Simulation summary

With GGA-PBEsol, we obtain for PuCoC2 (No. 38) (+2.25% biaxial strain in the (001) plane) a density of states within about 0.2 eV of the Fermi level of 1.812 states/eV per atom, a mean Fermi velocity of 0.801 10⁵ m/s, a spin polarisation near the Fermi level of 86.36 %, a largest spin moment on one atom of 4.377 μB, an energy relative to the unstrained cell of 9.379 meV/atom and a mean in-plane stress, positive in tension of 5.566 GPa.
With HSE06+D3, we obtain for carbon disulphide (No. 136) (at 4.5 GPa) (remark: without LO-TO splitting) a highest zone-center phonon of 1553 cm⁻¹. Experimentally, CS2 (Cmce) at ambient pressure has a highest zone-centre phonon of 1530 cm⁻¹ (ATR infrared).
With r2SCAN+rVV10, we obtain for PbGe2Cl6 (No. 12) (-1% uniaxial strain along [100]) a longest distance from Ge to its first shell of neighbours of 2.371 Å.
Calculations on Ag2AuAl (No. 123) with AM05 yield a theoretical band gap of 0.00 eV.